Simulation summary

When a (10-10) film of La2Pd6Al (about 10 Å thick (on the ordered crystal's own axes)) is calculated with DFT-LDA, the work function is 3.62 eV.
We ran DFT-LDA on the In_Ti defect in C15 TiCo₂ (space group Fd3̄m) (1 in 8) (remark: doubtful: it includes the strain energy of another functional's geometry) and found that its substitution energy is 1.04 eV.
We ran HSE06 hybrid DFT on monoclinic RuSbAs(100) surface (space group P2₁/c) (10.8 Å film) and found that its work function is 4.62 eV.
When the V_Si× defect (4-fold site) in orthorhombic RhSi₂ (space group Cmce) (48-atom cell, Si-rich) is calculated with r²SCAN+D3(BJ) (remark: doubtful), the formation energy is 1.92 eV.
When monoclinic ordered Mg₀.₅Zn₀.₅Se₀.₇₅Te₀.₂₅ (space group Cm) is calculated with DFT (PBEsol), the bulk modulus is 51 GPa.
We ran DFT (PBEsol) on hexagonal HfMn₂O₃ (space group P6̄2c) and found that its net magnetic moment is 1.20 μB/atom.
We ran HSE06 hybrid DFT on a neutral Se vacancy (6-fold site) in Ge7SSe2Te4 (space group Cm) (42-atom cell) and found that its calculated widest gap near the Fermi level is 0.331 eV and its calculated gap between filled and empty levels is 0.227 eV.
We ran rVV10 on Br substituting for S (next to 3 Mo) in WMoS2Te2 (space group R3m) (1 in 8) and found that its substitution energy is 0.92 eV.
We ran r2SCAN meta-GGA on the V_Ta× defect in cubic LiTaCoAl (space group F4̄3m) (32-atom cell, from the pure elements) and found that its formation energy is 2.65 eV.
We ran DFT (PBEsol) on orthorhombic BaMgAuGa₂(100) surface (space group Imm2) (4.5 Å film) and found that its density of states within about 0.2 eV of the Fermi level is 0.508 states/eV per atom.
We ran r2SCAN meta-GGA on orthorhombic Ca₂CuO₃ (space group Immm) and found that its lattice constant a is 3.255 Å, its lattice constant b is 3.793 Å, its lattice constant c is 12.14 Å, its density is 4.247 g/cm³, its mean distance to the nearest neighbour is 2.052 Å and its mean distance from O to its nearest neighbour is 1.927 Å. In experiments on it, a = 3.259, b = 3.779, c = 12.239 Å (diffraction, on the paper's own axes) and the density is 4.21 g/cm³ (single crystal, X-ray density).
We ran DFT (PBEsol) on tetragonal CaMgZn₂Al(100) surface (space group I4̄m2) (8.4 Å film) and found that its density of states within about 0.2 eV of the Fermi level is 0.599 states/eV per atom.
We ran DFT (PBEsol) on trigonal BaLaPd₂Sb₂ (space group P3̄m1) and found that its lowest optical phonon at the zone centre (negative if imaginary) is 34.24 cm⁻¹.
When the O_N defect in tetragonal Hf₄TiCN₄ (space group I4/m) (1 in 16) is calculated with r2SCAN meta-GGA, the density of states within about 0.4 eV of the Fermi level is 0.314 states/eV per atom.
We ran DFT (PBEsol) on pyrite-type PdN₂ and found that its calculated band gap is 0.00 eV.
When the (110) surface of NiFe (space group I41/amd) (9.9 Å film) is calculated with DFT (PBEsol), the calculated band gap is 0.00 eV.
When monoclinic Pd₂Au₃Sn₂(010) surface (space group C2/m) (7.0 Å film) is calculated with HSE12s, the calculated band gap is 0.00 eV.
We ran r²SCAN+D3(BJ)-ATM+SOC on the Pt_Au defect (5-fold site) in tetragonal YAu₂Al₄Si (space group P4/nmm) (1 in 8) and found that its density of states within about 0.4 eV of the Fermi level is 0.223 states/eV per atom.
We ran DFT (PBEsol) on VRuCoGa (space group P4mm) and found that its lattice constant a is 2.958 Å, its lattice constant c is 5.676 Å, its density is 9.382 g/cm³, its mean distance to the nearest neighbour is 2.497 Å and its shortest distance between two atoms is 2.484 Å.
We ran r²SCAN+SOC on monoclinic Ta₅Pt(110) surface (space group C2/m) (9.5 Å film) and found that its work function is 3.70 eV.
We ran DFT (PBEsol) on Rh6NiAl5 (space group Cmmm) and found that its bulk modulus is 217 GPa.
We ran r2SCAN meta-GGA on the Asᵢ× defect in trigonal InAl₅PAs₅ (space group P3m1) (48-atom cell, from the pure elements) and found that its formation energy is 3.32 eV.
We ran DFT-LDA on double perovskite Sr2AlTaO6 (space group Fm-3m) and found that its calculated widest gap near the Fermi level is 3.539 eV and its calculated gap between filled and empty levels is 3.539 eV.
We ran PET-OMAD-S (machine-learned potential) on orthorhombic AgNbSe₃ (space group Cmcm) and found that its volume is 20.5 Å³/atom.
When the B_C defect (site 2 of 3) in monoclinic Hf₄Zr₃C₃N₄ (space group Cm) (1 in 9) is calculated with r2SCAN meta-GGA, the density of states within about 0.4 eV of the Fermi level is 0.229 states/eV per atom.
When monoclinic Ag₂HgSiSeTe₃ (space group Cm) is calculated with r2SCAN meta-GGA, the volume is 30.1 Å³/atom.
When orthorhombic ScZr₅Rh₆ (space group Cmmm) is calculated with DFT (PBEsol), the bulk modulus is 174 GPa.
When Sc4RhInGa2 (space group R-3m) is calculated with r2SCAN meta-GGA, the lattice constant a is 4.773 Å, the lattice constant c is 23.23 Å, the density is 5.837 g/cm³, the mean distance to the nearest neighbour is 2.800 Å and the shortest distance between two atoms is 2.718 Å.
We ran PBEsol+DMFT on the Ta_Ge defect in Heusler MnCo₂Ge (25% Ta) and found that its largest lasting moment of a d shell in the paramagnet is 3.546 μB and its largest instantaneous moment of a d shell is 3.690 μB.
When rhombohedral Ag₆TeO₆ (space group R3̄) is calculated with DFT (PBEsol), the bulk modulus is 69 GPa.
We ran r2SCAN meta-GGA on trigonal Ti₆In₂O(101̄0) surface (space group P3̄m1) (10.2 Å film) and found that its mean distance to the nearest neighbour is 2.277 Å, its distance between the film's outermost nuclei is 8.666 Å and its shortest distance between two atoms is 2.033 Å.
When monoclinic CoRu₃Ni₄Si₄ (space group Pm) is calculated with MACE-MPA-0 (machine-learned potential), the formation energy is -0.52 eV/atom.